MS1 predicts that NiCN2 (nickel carbodiimide) (space group Cmcm, no. 63) has a volume per atom of 10.0 A^3/atom. In the lab, NiCN2 (P63/mmc) shows a volume of 9.98 Å³/atom (293 K, diffraction).
PET-MAD-S 1.6 (machine-learned potential) gives Hf3Ta2N5 (space group C2/m, no. 12) (ε_biax = +2.4% in the (001) plane) a volume per atom of 11.6 A^3/atom.